DFT results

According to PBE+D3(BJ), an isolated sheet of Bi2STe2 [R-3m] (thickness of 2 layers) has an electron affinity of 4.53 eV.
According to HSE06, a (010)-oriented surface of Hg2S4SeZn3 [Imm2] (5.9 Å thick film) has a calculated band gap of 2.03 eV.
According to r2SCAN+SOC, a neutral carbon-site vacancy (site 1 of 3) in C6MoSi2Ti3 [C2] (36-atom simulation cell, with respect to the elemental phases) (remark: doubtful: it includes the strain energy of another functional's geometry) has an E_form of 1.50 eV.
At the SevenNet-l3i5 (machine-learned potential) level, a neutral O interstitial in Zn4SSeTe2 [Cm] (32-atom cell, from the pure elements) shows an E_form of -0.19 eV.
At the r²SCAN level, a (100)-oriented surface of Fe5Ni2 [C2/m] (8.2 Å thick film) shows an electron work function of 4.54 eV.
At the PW91 level, the (110) surface of CsCl-type MgRh [Pm-3m] (13.1 Å film) shows an electronic DOS in a window of about ±0.2 eV centered on the Fermi energy of 0.736 states/eV per atom.
According to PBE, the (001) surface of Y5Ru2 [C2/c] (7.1 Å film) (remark: doubtful: it includes the strain energy of another functional's geometry) has a surface energy σ of 1.34 J/m^2.
According to PBEsol, a (001)-oriented surface of orthorhombic manganese phosphide (5.9 Å thick film) has an electron work function of 5.09 eV.
According to r²SCAN, a (100)-oriented surface of GaInSb2 [Pmn2_1] (8.9 Å thick film) has an ionisation energy of 4.78 eV.
According to PET-OMat-S (machine-learned potential), SSeSnZn [P3m1] has a cell volume per atom of 29.3 Å³/atom.
At the PBE level, a (001)-oriented film of germania (~7 Å thick, outermost Ge replaced by Si) shows a mean NN distance of 1.767 Å, a geometric thickness (center to center of the outermost atoms) of 6.032 Å and a first-neighbor distance from a substitutional site to the film's host atoms of 1.672 Å.
According to LDA, a (110)-oriented surface of GeSb2Sn [I-42d] (8.6 Å thick film) has an electron work function of 4.48 eV.
According to PBEsol, a (010)-oriented surface of Pt3Se4Te2 [C2/m] (7.7 Å thick film) has an electron work function of 4.99 eV.
According to WC, CoNi3B2 [Fmm2] has an electronic DOS in a window of about ±0.2 eV centered on the Fermi energy of 0.722 states/eV per atom, a spin polarization near the Fermi level of -15.03 % and a maximum atom-resolved spin moment of 0.551 Bohr magnetons.
At the PBE0@PBE level, a (001)-oriented film of silicon dioxide (~9 Å thick, outermost O replaced by S) shows a calculated band gap of 4.96 eV.
At the r2SCAN+rVV10 level, boron nitride [Fmm2] shows a directionally averaged hole effective mass (harmonic mean) of 0.926 m_0.
At the r²SCAN level, full-Heusler MnNi2Sn shows a total magnetic moment per atom of 1.09 μ_B/atom. In experiments on MnNi2Sn (Fm-3m), the saturation moment per atom is 1.012 μB (saturation magnetisation).
According to PBE, a (010)-oriented surface of chromium tantalate [Cmmm] (6.6 Å thick film) has an electron affinity of 4.36 eV.
At the PBE level, N substituting for O (site 3 of 3) in Sn3GeO8 [Immm] (1 in 16) (remark: doubtful: it includes the strain energy of another functional's geometry) shows a substitution energy of 4.08 eV.
At the PBEsol level, a (001)-oriented surface of Al2CoPt [P2_1] (14.2 Å thick film) shows an electron work function of 4.67 eV.
At the rigid-ion Morse (force field) level, a (100)-oriented surface of zirconium titanate [C2/m] (5.1 Å thick film) shows a surface energy σ of 1.63 J/m^2.
At the PBE level, an antimony-on-zinc substitution in rock-salt zinc(II) oxide (substitution level 1/27) shows a substitution energy of 2.55 eV.
According to HSEsol, the (11-20) surface of RbSbF6 [R-3] (11.6 Å film) has an electron affinity of 3.88 eV.
According to PBE, substitutional silver in fcc nickel (substitution level 1/27) has a length of lattice vector a of 3.546 Å, an average of the 12 shortest interatomic distances from the doping site of 2.560 Å and a change in average atomic volume of 2.341 %.